Calculations on NiCo3GeSi3 [R3] with N12 yield an atomic volume of 11.1 Å3/atom.
With DFT (LDA), we obtain for Al2 In1 S2 Se2 [Cm] an atomic volume of 19.7 Å3/atom.
With DFT (r2SCAN), we obtain for alpha-quartz GeO2 ((0001) biaxial strain, ε∥ = +3%, ε⊥ = 0) a frequency of the lowest Γ-point optical mode (negative values denote imaginary frequencies) of 111.4 cm⁻¹, an average high-frequency dielectric constant of 2.860, an isotropically averaged refractive index n(λ → ∞) of 1.691 and a refractive index difference ne − no of 0.016. As measured, unstrained GeO2 (P42/mnm) has an electronic permittivity of 4.1 (in the basal plane). As measured, unstrained GeO2 (hexagonal, P3121) has a size of the birefringence of 0.04. As measured, unstrained GeO2 (quartz, P3121) has a refractive index of 1.735.
With DFT (r2SCAN), we obtain for Ba3 O5 Si1 [P-43m] an atomic volume of 18.4 Å3/atom. Measurements on Ba3 O5 Si1 (I4/mcm) find a volume of 16.62 Å³/atom (diffraction).
With DFT (LDA), we obtain for Ge1 In2 N4 Zn1 [Pm] (same cell size and shape as In2ZnSnN4) a calculated band gap Eg of 0.00 eV.
Calculations on Au1 O2 Rb1 [Cmcm] with DFT-PBEsol yield a frequency of the lowest Γ-point optical mode (negative values denote imaginary frequencies) of 61.51 cm⁻¹, a directionally averaged lattice thermal conductivity κL at 300 K of 3.954 W/(m K) and an average lattice thermal conductivity of the isotopically pure crystal at 300 K of 3.961 W/(m K).
Calculations on Al1 Lu1 O8 Ta2 [P2/m] with DFT-PBEsol yield a ΔEf of -3.05 eV atom⁻¹.
With DFT (LDA), we obtain for Al4 Cu1 W1 [I4/mmm] a frequency of the lowest Γ-point optical mode (negative values denote imaginary frequencies) of 57.53 cm⁻¹.
Calculations on Mg1 S1 Se2 Zn2 [I-4m2] with hybrid DFT (HSE06) yield a calculated smallest direct gap of 3.064 eV.
With DFT-PBEsol, we obtain for La2AlSi [Amm2] a transverse sound velocity vt of the polycrystalline aggregate of 2.068 km/s and a Debye temperature from elastic wave velocities of 232.0 K.
With r2SCAN+rVV10, we obtain for gray Se an atomic volume of 26.8 Å3/atom. Experimentally, it has a volume of 27.26 Å³/atom (diffraction).
With PET-MAD-S 1.6 (machine-learned potential), we obtain for Cd1 S3 Se1 Zn3 [Amm2] an atomic volume of 21.7 Å3/atom.
With DFT (LDA), we obtain for F1 Mg1 O2 Sb1 [P2_1/m] an atomic volume of 12.7 Å3/atom.
With DFT-PBEsol, we obtain for Cd3 Hg1 Se6 Zn2 [Cm] a compression modulus of 55 GPa.
Calculations on ordered RuGe0.2Si0.8 [P4/mmm] with DFT (r2SCAN) yield an electron-phonon resistivity at 300 K of 5.3 μΩ cm.
Calculations on Bi2 Na3 Sb1 Te6 [C2/m] with r2SCAN+D3(BJ) (remark: doubtful: it includes the strain energy of another functional's geometry) yield an enthalpy of mixing ΔH_mix from the R-3m end members NaBiTe2 and NaSbTe2 of 0.791 meV per atom.